Calculated properties

* CdI2-type tin(IV) selenide: rVV10 (remark: doubtful: the gap is so narrow that the bands may be crossed or inverted) calculated band gap 0.12 eV [measured: band gap 1.0 eV (1T layered hexagonal (trigonal), optical absorption)]
* As3 Ga2 In2 N1 in Cm, no. 8: SG4 alloy formation enthalpy from the Cm parent compounds Ga4NAs3 and In4NAs3 -20.48 meV per atom
* Cd1 S3 Zn2 in I-4m2, no. 119, (001) in-plane biaxial strain of +1.5%: r2SCAN calculated Eg^dir 2.134 eV
* Al2 As1 In2 N2 P1 in Pmm2, no. 25, (100) in-plane biaxial strain of -1%: PBEsol density of states N(E) averaged over approximately EF ± 0.2 eV 0.245 states/eV per atom, E_strain 1.368 meV per atom, mean biaxial stress (tension positive) -1.386 GPa
* Ag1 Au1 Ba1 Ge1 Sn1 in C2, no. 5: r2SCAN (remark: without LO-TO splitting) highest-frequency Γ mode without LO–TO splitting 166 cm⁻¹
* Ba2 Pt2 Zn1 in R-3m, no. 166, at the lattice parameters of Ba2Rh2Zn: LDA calculated band gap 0.00 eV
* Ni1 Sn1 in P6_3/mmc, no. 194: rSCAN V/N 16.9 Å³ per atom [measured: volume 18.18 Å³/atom (diffraction)]
* Ge2 Pt1 Sr1 in R-3m, no. 166: r2SCAN electrical resistivity at 300 K 27.1 uOhm cm